Simulation summary

Within G0W0 from r2SCAN, with the vacuum from r2SCAN, a (110)-oriented orthorhombic Ga₂GeMgN₄ surface (space group Pmn2₁) (remark: about 0.6 eV more on a face of like energy) is found to have an electron affinity χ of the lowest-energy surface from G_0W_0 of 2.56 eV and a G0W0 ionization potential of the most stable surface of 6.55 eV.
YPdSb (space group P4/nmm) was studied in DFT-r2SCAN, where its volume equals 23 Å3/atom.
Within DFT-r2SCAN, a (100)-oriented tetragonal AlCo₄Fe₃ surface (space group P4/mmm) is found to have a r2SCAN-calculated adsorption energy E_ads for COOH of -1.80 eV, a r2SCAN-calculated adsorption energy E_ads for HCOO of -2.07 eV and a r2SCAN adsorption energy difference (COOH minus HCOO) of 0.275 eV.
Within an optimally tuned hybrid (PBE-based), orthorhombic BO₃Y (space group Pnma) is found to have an optimally tuned αSR of 33.8 % and a spread Ω of the Wannier function used in the optimal tuning of 0.96 Å².
Within DFT-HSE06, monoclinic HfO₂ is found to have a high-frequency dielectric constant of 4.26, a wavenumber of the lowest optical phonon at the Γ point of 111 cm^-1 and a frequency of the highest optical mode at the Γ point (LO–TO splitting included) of 810 cm^-1. As measured, HfO2 (phase not stated) has an electronic permittivity of 4 (from refractive index squared).
Within r2SCAN+U, triclinic Ce₄F₂₄Na₄Rb₇Sn (space group P1) (remark: the magnetic order is undecided) is found to have a site magnetic moment (max.) of 0.93 μ_B, a magnetic polarization J of 0.05 T and a magnetic energy difference ΔE = E_other − EFM (lowest-energy other order) of 0.0 meV per magnetic atom.
Within DFT-r2SCAN, a (010)-oriented orthorhombic La₃Sn₄ surface (space group Cmcm) (another cut) is found to have a surface energy γ of 0.7 J/m2.
Within r2SCAN+U, Y3Fe5O12 (space group Ia-3d) is found to have a modulus of rigidity (G) of 77 GPa and a modulus of elasticity in tension of 199 GPa. When Y3Fe5O12 (Ia-3d) is measured, the shear modulus is 78.33 GPa (garnet, 293 K, Hill average of single-crystal elastic constants, ultrasonic pulse) and the Young's modulus is 200.5 GPa (polycrystal, 295 K).
Within DFT-r2SCAN, a (100)-oriented monoclinic Si₄Y₅ surface (space group P2₁/c) (remark: on (100), next to Si and Y) is found to have a ΔE‡_diss from N₂(g) (r²SCAN) of 0.03 eV and a r2SCAN energy of N₂ fragments coadsorbed on neighboring sites of -2.86 eV.
monoclinic BF₇Sn₂ (space group P2₁/c) was studied in DFT-HSE06, where its calculated Eg^dir equals 5.63 eV.
Within DFT-r2SCAN, interstitial Cl in Cu7Ge (space group Fm-3m) is found to have a lattice volume expansion due to a single chlorine interstitial of 30.2 Å³ and a net cell magnetic moment change ΔM for one added Cl atom of 0.00 μ_B.
rhombohedral Ba₂Mg₁₇ (space group R-3m) was studied in DFT-r2SCAN, where its volume equals 27 Å3/atom.
Within DFT-r2SCAN, monoclinic S₂SeTa₂ (space group P2₁/m) is found to have a volume of 19 Å3/atom.
monoclinic AlGa₂InO₆ (space group P2₁/m) was studied in DFT-r2SCAN, where its high-frequency dielectric constant equals 3.63, its wavenumber of the lowest optical phonon at the Γ point equals 75 cm^-1 and its frequency of the highest optical mode at the Γ point (LO–TO splitting included) equals 799 cm^-1.
Within r2SCAN+U, alpha-Cu₃O₈V₂ is found to have a ΔG(*OH) of 1.81 eV, an OER overpotential of 0.79 V, a reaction free energy of the OH* → O* step of 2.02 eV and an unsigned offset of the step free energy ΔG(OH → O) from 1.6 eV of 0.42 eV.
Within DFT-r2SCAN, a (111)-oriented orthorhombic Ba₂GaPrS₅ surface (space group Fmmm) is found to have a surface energy γ of 0.6 J/m2.